First-principles data

A (100) slab of monoclinic WMoO<sub>6</sub> (P2<sub>1</sub>/m) was studied in r2SCAN+U+rVV10, where its surface energy per unit area equals 0.2 J/m^2. Within r2SCAN, rhombohedral CaYZn<sub>17</sub> (R3m) is found to have a volume per atom of 16 Å3/atom. Within r2SCAN, tetragonal Fe<sub>6</sub>PtInN (I-4m2) is found to have a mass density of 9.63 g cm⁻³, an E<sub>coh</sub> per atom of 4.54 eV per atom and a total DOS at the Fermi energy of 0.631 per eV per atom. Within r2SCAN, rhombohedral Hf<sub>5</sub>Tl<sub>2</sub>B<sub>8</sub> (R-3m) is found to have a net spin moment of 0.0 Bohr magnetons per atom. Within r2SCAN+rVV10, hexagonal BaMo<sub>3</sub>Te<sub>3</sub> (P6<sub>3</sub>/m) is found to have a volume per atom of 26 Å3/atom. Within r2SCAN+rVV10, the (010) surface of Cs2Cd3S4 (Ccce) is found to have an ionisation energy of 3.1 eV. Within r2SCAN, monoclinic SrFeO<sub>4</sub> (P2<sub>1</sub>/c) is found to have a net spin moment of 0.0 Bohr magnetons per atom. The (1-10) surface of (C16H17ONSe)(C16H17O2N) (P1) was studied in r2SCAN+D4, where its surface energy per unit area equals 0.1 J/m^2. hexagonal ScNb<sub>3</sub>O<sub>6</sub> (P6<sub>3</sub>22) was studied in HSEsol, where its net spin moment equals 0.0 Bohr magnetons per atom. Within a learned potential, on a structure that the potential relaxed and DFT didn't, tetragonal KScGe (P4/nmm) is found to have a mean atomic volume of the structure optimised with a machine-learned potential and not with DFT of 29.67 Å3/atom, a MLFF formation energy E<sub>form</sub> of the MLFF-optimised structure without DFT re-optimisation of -0.459 eV per atom and a machine-learned force field energy above the hull of competing phases (MLFF-optimised geometry, not optimised by DFT) of 106 meV per atom. TaNi (R-3m) was studied in r2SCAN, where its root-mean-square Fermi speed ⟨v_F²⟩^(1/2) equals 1.49 10⁵ m/s, its unscreened plasma frequency along a equals 1.99 eV, its b-axis plasma frequency equals 1.99 eV and its ħω_p,c equals 1.52 eV. hexagonal Sr<sub>3</sub>EuSn<sub>12</sub>O<sub>16</sub> (P-6) was studied in r2SCAN (remark: the magnetic order is undecided), where its net spin moment equals 0.2 Bohr magnetons per atom. orthorhombic Ni(BF<sub>4</sub>)F (Pnma) was studied in r2SCAN+U+rVV10, where its E<sub>form</sub> equals -2.7 eV per atom. A (100) slab of tetragonal YPt<sub>8</sub>Cu<sub>4</sub> (I4/mmm) was studied in r2SCAN, where its surface energy per unit area equals 1.6 J/m^2. rhombohedral Sb<sub>5</sub>O<sub>6</sub>Cl<sub>3</sub> (R-3) was studied in HSE06, where its net spin moment equals 0.0 Bohr magnetons per atom. monoclinic Bi<sub>2</sub>WO<sub>6</sub> (C2/m) was studied in r2SCAN+rVV10, where its E<sub>form</sub> equals -1.9 eV per atom. When Bi2WO6 (Pca21) is measured, the formation enthalpy is -1441 kJ/mol (oxide-melt solution calorimetry). BaMgTaN3 (Cmcm) was studied in r2SCAN, where its net spin moment equals 0.0 Bohr magnetons per atom. Within HSE06, In₂Tl₂K₂RbI₇ (I4/mmm, no. 139) is found to have a calculated electronic band gap of 2.6 eV. Within r2SCAN, interstitial H (H<sub>i</sub>) in tetragonal PtCu<sub>2</sub>Be<sub>8</sub>Zn (P-4m2) is found to have a binding energy of an extra hydrogen atom to the host lattice of -1.23 eV, a change in cell volume induced by one extra hydrogen atom of 4.4 Å³ and a change in the cell's net magnetic moment due to a single hydrogen interstitial of 0.00 μB. Within GW (G0W0@r2SCAN), SrHfO3 (Pnma) is found to have a calculated electronic band gap of 6.5 eV. Measurements on SrHfO3 (Pnma) find a band gap of 6.1 eV (film, spectroscopic ellipsometry). Within r2SCAN, a (01-12) slab of rhombohedral La<sub>3</sub>Ni<sub>4</sub>O<sub>12</sub> (R-3c) is found to have a surface energy per unit area of 1.5 J/m^2. Within r2SCAN, rhombohedral Gd<sub>2</sub>Ir<sub>3</sub>Si (R-3m) is found to have a bulk modulus B of 184 GPa. Within OFR2, Zr6RhGa (F4132) is found to have a magnetic polarization J of 0.00 T and a magnitude of the spin polarisation of the Fermi-level density of states of 0.00 %. Within r2SCAN+rVV10, tetragonal Zr<sub>2</sub>O<sub>2</sub>SeS (P4/nmm) is found to have a mass density of 6.30 g cm⁻³, an energy above the convex hull of competing phases of 17 meV per atom and an E<sub>coh</sub> per atom of 6.65 eV per atom. hexagonal Ac<sub>5</sub>Si<sub>3</sub> (P6<sub>3</sub>/mcm) was studied in r2SCAN, where its volume per atom equals 34 Å3/atom. orthorhombic LuBO<sub>3</sub> (Pnma) was studied in HSE06, where its calculated direct band gap equals 6.61 eV and its calculated band gap including spin-orbit coupling equals 6.60 eV. A (100) slab of monoclinic Ta<sub>6</sub>Nb<sub>5</sub>V<sub>3</sub>B<sub>8</sub>C<sub>8</sub> (Cm) was studied in r2SCAN (remark: on the first side of (100), O next to Nb, H to C and Nb), where its r2SCAN E<sub>act</sub> for surface dissociation of H<sub>2</sub>O (gas-phase initial state) equals 0.10 eV, its dissociation barrier of adsorbed H<sub>2</sub>O (r2SCAN) equals 0.70 eV and its H<sub>2</sub>O dissociation TS energy (r2SCAN) equals 0.1 eV. Within r2SCAN, for its lowest face, tetragonal Sc<sub>7</sub>As<sub>3</sub>Se (P4/nmm) is found to have a specific surface energy of 0.42 J/m^2 and a work function Φ of 3.34 eV. Within r2SCAN, tetragonal Sc<sub>2</sub>AuIn (P4/mmm) is found to have a G of 38 GPa and a Young modulus of 99 GPa. Within r2SCAN, cubic Ce<sub>7</sub>SnO<sub>16</sub> (Fm-3m) is found to have a volume per atom of 13 Å3/atom. A (100) slab of tetragonal TlGaSe<sub>2</sub> (I4/mcm) was studied in r2SCAN+rVV10, where its surface energy per unit area equals 0.3 J/m^2. GaCrO3 (R-3) was studied in HSE06, where its E<sub>form</sub> equals -2.1 eV per atom.